Simulation summary

Calculations on MgNi3O4 [R-3m] (-2.4% biaxial strain in the (11-20) plane) with PBEsol yield a cell volume per atom of 9 A^3/atom.
Calculations on YBa2Cu3O7 [Pmmm] with r2SCAN yield a cell volume per atom of 13 A^3/atom. Experiment gives it a volume of 13.33 Å³/atom (diffraction).
With PBE, we obtain for PbHgZnTe3 [P3m1] a cell volume per atom of 38 A^3/atom.
With PBE, we obtain for half-Heusler YPtBi a cell volume per atom of 26 A^3/atom.
Calculations on ZrMoN2 [R-3m] (-0.75% equibiaxial strain in (0001)) with PET-MAD-S 1.6 (machine-learned potential) yield a cell volume per atom of 11 A^3/atom.
Calculations on Fe3CoNi2B6 [Amm2] with PBE yield a cell volume per atom of 8 A^3/atom.
With LDA, we obtain for K3Cl2I [P-6m2] (pressurized to 2 GPa) a cell volume per atom of 29 A^3/atom.
Calculations on PbHg6Te7 [R3m] with r2SCAN+D3(BJ) yield a cell volume per atom of 36 A^3/atom.